Calculated properties

compound, symmetry, case, experiment, functional, remark, result
CAl₄Cl₆O, "R3m, rhombohedral", at 1 GPa, -, HSE06+D3, doubtful, hole effective mass (harmonic mean over directions) 1.342 m₀
Hf₂CN, "C2/m, monoclinic", at 4.5 GPa, -, DFT-r2SCAN, -, DOS within ~0.2 eV of E_F 0.209 states/eV per atom
TlFeCl6, R-3, spins up-up-down, -, DFT-HSE06, -, maximum site-projected spin moment 4.071 μB; total energy with respect to the ferromagnetically initialised state -7.585 meV per Fe atom
LaRuC₂, "Cmcm, orthorhombic", -, -, DFT-r2SCAN, -, V/N 14.3 Å³ per atom
wolframite-type magnesium wolframate, "P2/c, monoclinic", -, "refractive index = 2.0478 (at 633 nm, middle principal value, prism coupler)", G0W0+BSE, -, binding energy E_b of the lowest-energy direct exciton 1.114 eV; lowest bright exciton energy 4.501 eV; BSE refractive index at 589 nm 2.137
ZrFeNi₆, "P4/mmm, tetragonal", -, -, DFT-PBEsol, without LO-TO splitting, top zone-centre optical mode 274 1/cm
Cd2Zn3Se5, I-4m2, +1.2% biaxial strain in the (001) plane, -, DFT-PBEsol, -, V/N 24.7 Å³ per atom
LaYBiO₂, "P4/mmm, tetragonal", -, -, DFT-PBEsol, -, calculated band gap 0.00 eV